First-principles data

trigonal Ta₂MoS₂Se₄ (#156)
functional: vdW-DF2
ΔHf: -0.74 eV per atom

trigonal Zr₃TaSe₈ (#164)
functional: HSE06 hybrid DFT
remark: doubtful: it includes the strain energy of another functional's geometry
ΔHf: -1.36 eV per atom

hexagonal CsHfBr₃ (#194)
functional: DFT-LDA
ΔHf: -1.73 eV per atom

orthorhombic Ba₂SrHf₃O₉ (#65)
functional: SCAN
remark: doubtful: it includes the strain energy of another functional's geometry
ΔHf: -3.76 eV per atom

tetragonal IrCu₂Ni (#139)
functional: GGA-PBEsol
ΔHf: 0.17 eV per atom

ZnSeO4 (I41/a)
functional: r2SCAN meta-GGA
ΔHf: -0.99 eV per atom
expt.: ZnSeO4 (phase not stated): formation enthalpy -664.73 kJ/mol (298.15 K, solution calorimetry)

tetragonal TiNb₂C₂ (#127)
functional: r2SCAN meta-GGA
ΔHf: -0.47 eV per atom

orthorhombic LaPtAlGe (#63)
functional: GGA-PBEsol
ΔHf: -1.03 eV per atom

K2TeAt6 (I4/m)
functional: r2SCAN meta-GGA
ΔHf: -0.99 eV per atom

tetragonal Ba₂SnTiO₆ (#123), input structure in space group P4/mmm
functional: WC
ΔHf: -2.82 eV per atom

rhombohedral PdCu₂Li₂ (#166)
functional: r2SCAN meta-GGA
ΔHf: -0.16 eV per atom

cubic TiMo₂ (#227)
functional: MACE-MPA-0 (machine-learned potential)
ΔHf: 0.02 eV per atom

tetragonal ordered BeGe₀.₅Si₀.₅Bi₂ (#82)
functional: HSE06 hybrid DFT
remark: doubtful: it includes the strain energy of another functional's geometry
ΔHf: 0.24 eV per atom

CaRhAs (P213)
functional: r2SCAN meta-GGA
ΔHf: -0.96 eV per atom

cubic Laves phase ZrCo₂
functional: GGA-PBEsol
ΔHf: -0.37 eV per atom
expt.: formation enthalpy -0.371 eV/atom (298 K, direct synthesis calorimetry)

rhombohedral La₆IrO₁₂ (#148)
functional: DFT-LDA
ΔHf: -3.21 eV per atom